DFT results

formula, symmetry, system, method, remark, result, experiment
rock-salt ScS, Fm-3m, +2% biaxial strain in the (001) plane, r²SCAN, -, volume per atom 18.4 Å³/atom, unstrained ScS (Fm-3m): volume 17.23 Å³/atom (diffraction)
Hf4Nb, P-3m1, at p = 1.5 GPa, DFT-LDA, -, dilatation ΔV/V -1.150 %, -
InGaS2, -, sheet, r²SCAN, -, theoretical bandgap energy 2.55 eV, -
InGe2NbO6, P4/mmm, -, GGA-PBEsol, -, ΔE_f -1.44 eV atom⁻¹, -
Pb2SiSe4, P2_1/c, "+3% strain along the [001] axis, no transverse cell relaxation", r²SCAN, -, theoretical smallest direct gap 2.193 eV, -
Ba3Ti2SnO9, Cmmm, -, GGA-PBE, -, ΔE_f -2.81 eV atom⁻¹, -
Ge3Si3N8, C2, -, PBE+D3(BJ), doubtful: it includes the strain energy of another functional's geometry, ΔE_f -0.69 eV atom⁻¹, -
Pb3C2Ge, Imm2, -, LAK, -, density of states within about 0.2 eV of the Fermi energy 0.155 states/eV per atom, -
CdHgSeTe, Pmm2, -, r²SCAN+rVV10, doubtful: the gap is so narrow that the bands may be crossed or inverted, theoretical smallest direct gap 0.079 eV, -
Fe2Pt3Ni3, Pmm2, -, PET-OMat-S (machine-learned potential), -, volume per atom 13.1 Å³/atom, -
CaPbHf2O6, P4/mmm, on the lattice of SrPbHf2O6, GGA-PBE, doubtful, direction-averaged hole mass m_h (harmonic mean) 1.905 mₑ, -
TiMo2NiGe8, Pm, -1% biaxial strain in the (010) plane, GGA-PBE, -, volume per atom 16.1 Å³/atom, -